* La2Al3Sn (space group Pmm2): r2SCAN meta-GGA volume 26.3 Å³ per atom
* HgMg2 (space group Pnma, orthorhombic): r²SCAN+rVV10 volume 20.5 Å³ per atom; vs experiment: volume = 21.05 Å³/atom (diffraction)